Calculated properties

Formula  Space group  Case  Method  Remark  Vacuum work function [eV]  experiment
WSe2  -  neutral antisite tungsten on the selenium sublattice in a sheet, 36-atom cell  PBE  doubtful  4.19  -
IrO2(001) surface  P42/mnm, tetragonal  4.7 Å film  LDA  -  4.82  -
LaAg2(110) surface  Imma, orthorhombic  10.0 Å film  PBEsol  -  3.35  -
TiTaC2(11-20) surface  R-3m, rhombohedral  4.6 Å film  PBEsol  -  4.05  -
BiSbTe3  -  neutral bismuth vacancy defect in a sheet, 20-atom cell  HSEsol  doubtful  5.50  -
ZrTaC2(110) surface  P4/mmm, tetragonal  4.6 Å film  PBE  -  3.08  -
IrCo2Ni  Pmmm  (110) surface, 4.2 Å film  revPBE  not the ground state  4.95  -
Te-I(0001) surface  -  13.9 Å film  PBE  -  4.55  Te (A8, P3121): work function 4.76 eV (photoelectric)
HfNbO4(001) surface  P21/c, monoclinic  8.0 Å film  LDA  -  3.90  -
fcc Ru(110) surface  -  9.4 Å film  PBE  -  4.34  Ru (P63/mmc): work function 4.8 eV (approximate)
C54 TiSi2(001) surface  -  4.3 Å film  PBE  -  3.95  TiSi2 (Fddd): work function 4 eV (approximate mid-value of reported values)
Ti2Si3Ge(100) surface  C2, monoclinic  4.2 Å film  optB88-vdW  -  4.52  -
CdGePAs  R3m  (11-20) surface, 6.1 Å film  PBEsol  -  5.06  -
TaMo4(0001) surface  R-3m, rhombohedral  4.6 Å film  SCAN  -  3.85  -
beta-NiAl(110) surface  -  12.1 Å film  PBEsol  -  4.83  work function 4.81 eV (CsCl structure (B2), (110) face, photoemission low-energy cutoff)
beta-Sn(110) surface  -  12.4 Å film  PW91  -  4.39  Sn (I41/amd): work function 4.43 eV (contact potential difference)
NbW2S6  Cm, monoclinic  freestanding sheet, 1 layer  LDA  -  6.06  -
AlB2  P6/mmm  (11-20) surface, 9.0 Å film  PBEsol  -  4.85  -
Li2ScAg2(110) surface  C2/m, monoclinic  3.5 Å film  PBE  -  2.79  -
CrNi3  I4/mmm  (100) surface, 3.5 Å film  PBEsol  not the ground state  4.92  -
Pt2Al3  -  film with its surfaces parallel to the (10-10) planes, about 11 Å thick, with Si for the outermost Al  PBE  -  4.83  -
Li2PdIn(110) surface  F-43m, cubic  6.7 Å film  PBEsol  -  3.80  -
Fe3Co(100) surface  Pmma, orthorhombic  5.9 Å film  PBEsol  -  4.98  -
HfNbS4  P2/m, monoclinic  freestanding sheet, 2 layers  PBEsol  -  5.46  -